| Compound | Space group | System | Method | Remark | Result | expt. |
|---|---|---|---|---|---|---|
| Ti₃Nb₂N₅ | C2/m, No. 12 | substitutional sulfur on the nitrogen site (site 3 of 3), 1/15 substitution | SevenNet-l3i5 (machine-learned potential) | - | energy of substitution 1.38 eV | - |
| SnPbSi₂Ge₄ | I4̄, No. 82 | neutral native silicon interstitial, vs. pure elements, 32 atoms/cell | MACE-MPA-0 (machine-learned potential) | - | E_f 1.84 eV | - |
| fcc Ba | - | (111) slab, film 3.6 angstroms in thickness | DFT-r2SCAN | - | density of states N(E) averaged over approximately E_F ± 0.2 eV 4.675 states/eV per atom | - |
| Si₆C₅Ge | Pmm2, No. 25 | substitutional gallium on the silicon site (site 1 of 4), 1/24 substitution | DFT-r2SCAN | - | density of states N(E) averaged over approximately E_F ± 0.4 eV 0.052 states/eV per atom | - |
| TiHfSe₄ | P3̄m1, No. 164 | - | DFT (LDA) | - | density of states N(E) averaged over approximately E_F ± 0.4 eV 0.260 states/eV per atom | - |
| GaAlS3 | R3c | neutral Ga vacancy, 40-atom cell, from the pure elements | DFT-PBEsol | - | E_f 4.75 eV | - |
| In2Al3Sb5 | Imm2 | - | DFT-r2SCAN | - | calculated electronic band gap 1.03 eV | - |
| Ti6VW3Si6 | P312 | - | DFT-r2SCAN | - | cell volume per atom 14.9 Å^3/atom | - |
| cubic perovskite CsCdBr₃ | - | substitutional gold on the cadmium site, with 25% gold | DFT-PBEsol | doubtful: the moment doesn't fit the electron count, so bands are partly filled on this k-mesh | calculated max. energy gap near E_F 0.281 eV; calculated electronic gap between occupied and empty levels 0.000 eV | undoped CsCdBr3 (P63/mmc): optical gap = 4.1 eV (experimental value quoted from earlier work) |
| CoAgAl₂ | P4/mmm, No. 123 | (110) slab, film 4.0 angstroms in thickness | DFT (LDA) | doubtful | work function φ 4.56 eV | - |
| RbKLa₂Te₄ | C2/m, No. 12 | (010) slab, film 7.1 angstroms in thickness | DFT-PBE | - | mean nearest-neighbour distance 3.244 Å; z_max − z_min of the slab's atomic positions 5.265 Å; shortest interatomic distance d_min 3.071 Å | - |
| MnSnH₃ | Cmcm, No. 63 | isolated sheet, 1-layer | DFT (LDA) | - | formation energy from the elements 0.04 eV per atom | - |
| ZrGeO₄ | I4̄m2, No. 119 | (100) slab, film 7.7 angstroms in thickness | DFT-PBE | - | IP 6.59 eV | - |
| CePt2Si2 | P4/nmm | (100) surface, 4.2 Å film | DFT-PBEsol | - | work function φ 4.31 eV | - |
| In₃GaAl₂As₆ | P3m1, No. 156 | neutral gallium-on-arsenic antisite defect (site 2 of 6), vs. pure elements, 36 atoms/cell | DFT-PBEsol | - | E_f 1.89 eV | - |
| Sr4Bi3 | I-43d | In substituting for Bi, 8.33% In | DFT-PBE | doubtful: the cells may differ in a second way, such as a distortion that only some of them made, so their differences needn't come from the stated change | density of states N(E) averaged over approximately E_F ± 0.4 eV 0.334 states/eV per atom | - |